Calculated properties

Formula, Symmetry, expt., Method, Remark, Result
Y2Ti4O11, C2/c, -, r2SCAN shifted to the HSE06 gap, -, onset of direct absorption at 1 per μm 4.88 eV; computed onset above band gap 0.00 eV; onset of direct absorption at 10 per μm 5.00 eV; direct absorption at 589 nm 0.00 per μm; efficiency of an ideal solar cell 0.5 μm thick by direct absorption 0.0 %
Rb7O2Br3, I4/mmm, -, r2SCAN+rVV10 shifted to the HSE06 gap, -, refractive index at long wavelengths 1.64; electronic permittivity 2.70; refractive index at 589 nm 1.69; birefringence at long wavelengths 0.027; birefringence at 589 nm 0.121; onset of direct absorption at 1 per μm 2.00 eV
La8IrZn2, C2/m, -, r2SCAN, -, computed band gap with spin-orbit coupling 0.00 eV
BaCoO2, P3121, -, r2SCAN+U, -, "electrons per atom (filled shells, Ba 5p) 5.9; band centre from the valence band top (filled shells, Ba 5p) -11.93 eV; electrons per atom (filled shells, Co 3d) 7.2; band centre from the valence band top (filled shells, Co 3d) -3.02 eV; electrons per atom (filled shells, O 2p) 5.3; band centre from the valence band top (filled shells, O 2p) -2.84 eV"
LaCoB3O7, Cmme, -, r2SCAN+U, -, "electrons per atom (filled shells, B 2p) 1.0; band centre from the valence band top (filled shells, B 2p) -6.61 eV; electrons per atom (filled shells, O 2p) 4.9; band centre from the valence band top (filled shells, O 2p) -4.30 eV"
Heusler Co2FeGe, Fm-3m, "formation enthalpy -46 kJ/mol (give or take 0.022, at 298 K, by direct synthesis calorimetry)", r2SCAN, -, formation energy -0.20 eV/atom
K2NaCdCl5, Cmc21, -, r2SCAN+rVV10, -, electron density of states mass 0.52 m_e; effective density of conduction states at 300 K 9.3e+18 per cm³; distance to the next conduction band 0.42 eV; hole mass 8.0 m_e; hole density of states mass 11 m_e; effective density of valence states at 300 K 9.7e+20 per cm³
AgAl6, R-3, -, r2SCAN, -, wavelength (dip in reflectance) 650 nm; reflectance (dip in reflectance) 80 %
BaCuIn2Sn, I4mm, -, r2SCAN, -, field gradient Vzz (Ba) 5.30 ×10²¹ V/m²; field gradient's asymmetry (Ba) 0.00; quadrupole coupling size (Ba) 30.3 MHz; highest NQR line (Ba) 15.1 MHz; field gradient Vzz (Cu) -1.08 ×10²¹ V/m²; field gradient's asymmetry (Cu) 0.00
KNbOCl4, C2, -, r2SCAN+rVV10, -, bulk modulus 20 GPa
C9H14N2O2S2, P-1, -, r2SCAN+rVV10, -, energy above hull 191 meV/atom; cohesive energy 4.46 eV/atom; density 1.47 g/cm³
Y2Ni3Ru, R-3m, -, r2SCAN, -, field gradient Vzz (Ru) -7.13 ×10²¹ V/m²; field gradient's asymmetry (Ru) 0.00; quadrupole coupling size (Ru) 79.3 MHz; highest NQR line (Ru) 23.8 MHz
Cu2Se3, Fdd2, -, r2SCAN, -, colour CIELAB (L*) 70; colour CIELAB (a*) 3; colour CIELAB (b*) 0.00; colour CIELAB (C*) 3
Ca2HfTaAs4, P2/m, -, r2SCAN, -, formation energy -1.12 eV/atom
CsRb14Tl27, P-62m, -, r2SCAN, -, mean Bader basin volume (Cs) 46.4 Å³; mean Bader basin volume (Rb) 35.3 Å³; mean Bader basin volume (Tl) 42.3 Å³
NaAc2InTe4, P2/m, -, r2SCAN+rVV10, -, "electrons per atom (filled shells, Te 5s) 1.7; band centre from the valence band top (filled shells, Te 5s) -10.85 eV; electrons per atom (filled shells, Te 5p) 4.6; band centre from the valence band top (filled shells, Te 5p) -2.47 eV"
AgSn3Se6, R3, -, r2SCAN+rVV10, -, width of hyperbolic range 0.11 eV; mean interband ε2 from 800 to 2500 nm 6.8
Y4Ru3Zn, P4/mmm, -, r2SCAN, -, plasma frequency 4.39 eV; rms Fermi velocity 5.47 ×10⁵ m/s; resistivity times mean free path 15.1 ×10⁻¹⁶ Ω m²; lowest plasma frequency 4.00 eV; highest plasma frequency 5.08 eV; resistivity times mean free path along best axis 12.2 ×10⁻¹⁶ Ω m²
Hf2Ti4Sn3C3, C2/c, -, r2SCAN, -, resistivity times mean free path along worst axis 29.0 ×10⁻¹⁶ Ω m²
AgVTeO5, P21/c, -, r2SCAN, -, elastic constant (C11) 71.4 GPa; elastic constant (C12) 33.0 GPa; elastic constant (C13) 57.2 GPa; elastic constant (C22) 47.2 GPa; elastic constant (C23) 28.5 GPa; elastic constant (C33) 107 GPa
ZrPd5Al4, P4/mmm, -, r2SCAN, -, resistivity times mean free path along worst axis 18.9 ×10⁻¹⁶ Ω m²; spin polarisation of current 1 %
La3Pt4Si4, Immm, -, r2SCAN, -, shear modulus 44.3 GPa; Young's modulus 119 GPa; Poisson ratio 0.34; density 9.68 g/cm³; hydrostatic bulk modulus 123 GPa; universal anisotropy index 0.27
Mg14NiFeO16, Pmmm, -, r2SCAN+U, -, field gradient Vzz (Ni) -2.05 ×10²¹ V/m²; field gradient's asymmetry (Ni) 0.22; quadrupole coupling size (Ni) 8.04 MHz; highest NQR line (Ni) 4.05 MHz; field gradient Vzz (Fe) 18.7 ×10²¹ V/m²; field gradient's asymmetry (Fe) 0.04
FeCrO2F2, Pmm2, -, r2SCAN+U+rVV10, -, formation energy -2.34 eV/atom
Ni4Cu, Immm, -, r2SCAN, -, resistivity times mean free path along worst axis 9.48 ×10⁻¹⁶ Ω m²; spin polarisation of current 61 %
LuRhO3, Pnma, -, r2SCAN, -, gap slope with pressure 5.7 meV/GPa; computed gap slope with log volume -1.17 eV; computed least direct gap slope with log volume -1.17 eV; hydrostatic bulk modulus 204 GPa
Sc3TiC2Se2, P3m1, -, r2SCAN, -, "electrons per atom (filled shells, Sc 3d) 1.8; electrons per atom (filled shells, Ti 3d) 2.7; band centre from the Fermi level (filled shells, Ti 3d) -2.92 eV; electrons per atom (filled shells, C 2p) 3.5; band centre from the Fermi level (filled shells, C 2p) -2.47 eV; electrons per atom (filled shells, Se 4p) 4.7"
Zr3TaCo8, R3m, -, r2SCAN, "metallic, and in good metals electrons carry most of the heat", bulk over shear modulus 2.33; longitudinal sound speed 5.51 km/s; transverse sound speed 2.88 km/s; mean sound speed 3.22 km/s; Debye temperature 401 K; minimum lattice thermal conductivity 1.1 W/(m K)
C9H7N3OS, P-1, -, r2SCAN+rVV10, -, shear modulus 6.4 GPa; Young's modulus 16.5 GPa; Poisson ratio 0.29; density 1.59 g/cm³; hydrostatic bulk modulus 11.5 GPa; universal anisotropy index 6.1
LaY2SnC, P4/mmm, -, r2SCAN, -, formation energy -0.68 eV/atom
YAgZn2, Cmcm, -, r2SCAN, -, unscreened plasma energy of free electrons 4.73 eV; least unscreened plasma energy over polarisations 4.05 eV; lowest plasmon 11.57 eV; plasmonic quality −ε1/ε2 at 633 nm 0.54; sunlight absorbed by an opaque piece 35 %; daylight through a 10 nm film 32 %
lanthanum lutetium oxide (LaLuO3), Pnma, -, r2SCAN + spin-orbit coupling, -, valence spin splitting 0.00 meV; valence spin splitting coefficient α 0.00 eV Å; conduction spin splitting 0.00 meV; conduction spin splitting coefficient α 0.00 eV Å